Computed values

Crystal	Symmetry	System	Theory	Remark	Result	experiment
AlInS<sub>3</sub>	Cm	uniaxial [010] strain of -3%	CHGNet 0.3.0+D3(BJ) (machine-learned potential)	-	ΔE vs. the undeformed cell 3.268 meV/atom; uniaxial stress (+ tensile, − compressive) -1.997 GPa	-
Al<sub>2</sub>CuCo	P4/mmm	under 5 GPa pressure	GGA-PBE	-	relative change in volume ΔV/V<sub>0</sub> -3.264 %	-
Sn<sub>4</sub>CoMn	I422	+2.25% (110) biaxial strain	GGA-PBE	doubtful	out-of-plane strain normal to (110) -1.072 %	-
ordered ZnS<sub>0.5</sub>Se<sub>0.5</sub>	P-4m2	-	r²SCAN	doubtful: it includes the strain energy of another functional's geometry	formation energy per atom -0.90 eV atom⁻¹	-
rock salt indium nitride	-	-	rSCAN	-	atomic volume 12.6 Å3/atom	InN (P63mc): volume 15.39 Å³/atom (diffraction)
lead tetrafluoride	-	2D form	LDA	-	theoretical lowest direct bandgap 3.084 eV	-
Pd5PtGe3	Amm2	+3% biaxial strain in the (001) plane	GGA-PBEsol	-	atomic volume 15.1 Å3/atom	-
CrTiHf<sub>2</sub>N<sub>4</sub>	P2/m	+3% (100) biaxial strain	r²SCAN+rVV10	-	net spin moment 0.27 μB/atom	-
ordered Ga<sub>0.375</sub>Al<sub>0.625</sub>N	P3m1	P3m1 atomic arrangement with 25% mixed pairs	r²SCAN	doubtful: it includes the strain energy of another functional's geometry	formation energy per atom -1.30 eV atom⁻¹	-
SnPb<sub>3</sub>Se<sub>4</sub>	P4/mmm	-	GGA-PBE	-	atomic volume 29.5 Å3/atom	-
SnSi<sub>5</sub>C<sub>6</sub>	P3m1	uniaxial [0001] strain of +2.4%	GGA-PBE	-	hole effective mass (harmonic mean over directions) 0.590 m_e; ΔE vs. the undeformed cell 9.253 meV/atom; uniaxial stress (+ tensile, − compressive) 10.72 GPa	-
GaBiTe<sub>3</sub>	-	2D form	LDA	-	theoretical lowest direct bandgap 0.251 eV	-
Sn2Si4C3Ge3	P3m1	-	LDA	-	near-Fermi-level density of states (DOS, window half-width ≈ 0.4 eV) 0.267 states/eV per atom	-
HfWS<sub>3</sub>Se	P3m1	-	GGA-PBEsol	doubtful: it includes the strain energy of another functional's geometry	formation energy per atom -0.98 eV atom⁻¹	-
indium(III) oxide	P-3m1	-	GGA-PBEsol	-	atomic volume 12.4 Å3/atom	In2O3 (R-3c): volume 12.61 Å³/atom (diffraction)
AlGaInP<sub>3</sub>	P3m1	-	PET-OMat-S (machine-learned potential)	-	lowest optical-branch frequency at the BZ center (negative for an imaginary mode) 40.84 cm-1	-